Simulation summary

triclinic Y4Mn9O17 (P1)
functional: r²SCAN
magnetic moment: 0.17 μB per atom

tetragonal Ba3ZrRu2O9 (P4/mmm)
functional: GGA-PBEsol
magnetic moment: 0.25 μB per atom

LiFePO4 (R-3), +4.5% biaxial strain in the (0001) plane, other dimensions held
functional: GGA-PBEsol
remark: not the ground state
magnetic moment: 0.00 μB per atom
observed: unstrained LiFePO4 (orthorhombic olivine, Pnma): saturation moment per atom 0.6286 μB (single crystal, in a saturating field, 5 K, pulsed-field magnetization)

tetragonal DyNbO4 (I41/amd)
functional: GGA-PBEsol
magnetic moment: 0.83 μB per atom

fcc Fe (Fm-3m)
functional: r²SCAN
remark: not the ground state
magnetic moment: 2.80 μB per atom
observed: Fe (fcc, Fm-3m): saturation moment per atom 2.5 μB (film, metastable fcc, epitaxial, high-spin, lattice constant 3.65 A)

C14 ZrMn2 (P63/mmc)
functional: TPSS
magnetic moment: 0.42 μB per atom

monoclinic Mn2ZnS3 (C2/c)
functional: optB88-vdW
remark: not the ground state
magnetic moment: 1.45 μB per atom

Hf2VN3 (Immm), spins alternating (001) planes
functional: GGA-PBEsol
magnetic moment: 0.00 μB per atom

hexagonal Ni3Pd (P63/mmc)
functional: SCAN
magnetic moment: 0.73 μB per atom
observed: Ni0.75Pd0.25 (alloy, Fm-3m): saturation moment per atom 0.59 μB

rhombohedral Fe2CoNi (R3m)
functional: RPBE
magnetic moment: 1.88 μB per atom

tetragonal Ba2MnCrO6 (P4/mmm)
functional: AM05+U
remark: not the ground state
magnetic moment: 0.50 μB per atom

trigonal CoAg (P3m1)
functional: LDA
magnetic moment: 0.81 μB per atom

O3-KCrS2, -3.6% (0001) biaxial strain, out-of-plane dimension fixed
functional: LDA
magnetic moment: 0.75 μB per atom

tetragonal Ba2FeNbO6 (P4/mmm), (001)-plane biaxial strain: -0.75%
functional: GGA-PBE
magnetic moment: 0.41 μB per atom

hexagonal MnB2 (P6/mmm), constrained to the TiB2 lattice
functional: WC
magnetic moment: 0.73 μB per atom
observed: unstrained MnB2 (P6/mmm): saturation moment per atom 0.19 μB (per Mn atom, corrected for Mn3B4 impurity)

rhombohedral YCrO3 (R-3c), (0001)-plane biaxial strain: -0.5%
functional: LDA
magnetic moment: 0.00 μB per atom

Mn2Co2N (P4/mmm), -2% biaxial strain in the (110) plane
functional: GGA-PBEsol
magnetic moment: 1.07 μB per atom

tetragonal FeNi2Ge (P4/mmm), (001)-plane biaxial strain: +2%
functional: r²SCAN
remark: not the ground state
magnetic moment: 0.90 μB per atom

orthorhombic Ti11Cr2In3 (Pmm2)
functional: GGA-PBE
magnetic moment: 0.09 μB per atom

HfVSe4, atomically thin sheet
functional: LDA
magnetic moment: 0.18 μB per atom

1T-CrSe2, (0001)-plane biaxial strain: +0.75%
functional: r²SCAN
magnetic moment: 0.77 μB per atom

CrBr3, sheet
functional: LDA
magnetic moment: 0.75 μB per atom

cubic Co3Te4 (Fd-3m)
functional: GGA-PBEsol
magnetic moment: 0.00 μB per atom

tetragonal Mn3Ge5As6 (I-4)
functional: GGA-PBE
magnetic moment: 0.00 μB per atom